Simulation summary

compound; symmetry; functional; Reuss lower bound on the bulk modulus at T = 300 K from GGA-PBEsol [GPa]; lab value
CsBaBi; No. 194; PBEsol, Reuss's bound at 300 K; 18.8; -
Th3NbInSn4; No. 63; PBEsol, Reuss's bound at 300 K; 89; -
Ac2Ti2As2O3; No. 139; PBEsol, Reuss's bound at 300 K; 87; -
C14 ZrAl2; P63/mmc; PBEsol, Reuss's bound at 300 K; 115.4; -
RbNaSiF6; F-43m; PBEsol, Reuss's bound at 300 K; 27; -
PaPbSb; P4/nmm; PBEsol, Reuss's bound at 300 K; 80; -
RhIrO4; No. 14; PBEsol, Reuss's bound at 300 K; 264.2; -
MgSnP2; I-42d; PBEsol, Reuss's bound at 300 K; 59.2; -
ScZr3As4; No. 123; PBEsol, Reuss's bound at 300 K; 115; -
RbKMgF4; No. 107; PBEsol, Reuss's bound at 300 K; 37.4; -
Be2TcN3; No. 194; PBEsol, Reuss's bound at 300 K; 257.7; -
Ba2SrWO6; No. 12; PBEsol, Reuss's bound at 300 K; 107.5; -
silicon(IV) oxide; No. 122; PBEsol, Reuss's bound at 300 K; 186; SiO2 (amorphous, vitreous silica): bulk modulus = 37.4 GPa (298 K)
zinc diphosphide; No. 33; PBEsol, Reuss's bound at 300 K; 75; ZnP2 (P43212): bulk modulus = 62.91 GPa (listed as experimental)
RhCd; Pm-3m; PBEsol, Reuss's bound at 300 K; 153; -
bismuth scandium oxide; No. 161; PBEsol, Reuss's bound at 300 K; 95; -
Lu3TaO4N2; P1; PBEsol, Reuss's bound at 300 K; 162.8; -
delafossite LaCuO2; -; PBEsol, Reuss's bound at 300 K; 107; bulk modulus = 154 GPa (delafossite, rhombohedral, powder, high-pressure XRD)
CoNiBe2; No. 225; PBEsol, Reuss's bound at 300 K; 198; -
CuAlPN3; C2221; PBEsol, Reuss's bound at 300 K; 210.6; -
delafossite AgAlO2; R-3m; PBEsol, Reuss's bound at 300 K; 159.8; -
KNO; No. 14; PBEsol, Reuss's bound at 300 K; 25.7; -
ScPt2Al; No. 194; PBEsol, Reuss's bound at 300 K; 158.7; -
U3Zr2Ir15; P4/mmm; PBEsol, Reuss's bound at 300 K; 291; -
VRh2Al2; P4mm; PBEsol, Reuss's bound at 300 K; 200.1; -
Na2ZrGe2O7; No. 2; PBEsol, Reuss's bound at 300 K; 69; -
Re2Co21B6; Fm-3m; PBEsol, Reuss's bound at 300 K; 277.3; -
BaZnPF; No. 129; PBEsol, Reuss's bound at 300 K; 57; -
Rb2PtC2; P-3m1; PBEsol, Reuss's bound at 300 K; 24.7; -
Pd4Sn7Bi; No. 215; PBEsol, Reuss's bound at 300 K; 86; -
EuTiNb2N4; No. 164; PBEsol, Reuss's bound at 300 K; 255; -
K2NiF4-type K2MgF4; -; PBEsol, Reuss's bound at 300 K; 42.5; -